Formula	Space group	Case	Theory	Calculated lowest direct bandgap [eV]	experiment
anti-La2O3-type Mg₃Sb₂	-	(0001) in-plane biaxial strain of -3%	PBE	1.325	-
β-cristobalite SiO₂	#122	+2.25% biaxial (001) strain at constant perpendicular cell length	HSE06@PBE	7.546	unstrained SiO2 (P42/mnm): optical gap = 8.75 eV (single crystal, 290 K, optical absorption threshold)
ScGaAl2N4	P4mm	-	B3LYP	2.359	-
zinc-blende AlP	-	+2% strain applied along the [001] axis	GLLB-SC	4.605	unstrained AlP (F-43m): smallest direct gap = 3.6 eV (298 K)
cubic diamond (C)	-	-	HSE06@PBE	6.943	smallest direct gap = 7.02 eV (diamond, single crystal, 295 K, type IIb, optical)
cubic Na3SbSe4	I-43m	-	PBE	1.069	-
cubic Li₃Sb	-	-0.75% strain applied along the [111] axis	r2SCAN	3.169	Li3Sb (Fm-3m): smallest direct gap = 3.1 eV (film, optical)
zinc-blende GaAs	F-43m	+0.75% shear strain between [110] and [001]	PBEsol	0.348	unstrained GaAs (sphalerite, F-43m): band gap = 1.42 eV (298 K)
ordered Mg₀.₅Zn₀.₅O	#115	(100) in-plane biaxial strain of -2%	PBE0@PBE	4.492	Mg0.5Zn0.5O (alloy, P63mc): band gap = 4.5 eV (film)
c-BAs	-	-	GW (G₀W₀@PBE)	4.103	smallest direct gap = 4.12 eV (298 K, ellipsometry)
marcasite FeS₂	#58	+3% strain applied along the [001] axis	HSE06	2.558	-
ordered Cd₀.₅Mg₀.₅Se	#156	-	HSE06@PBE	2.251	-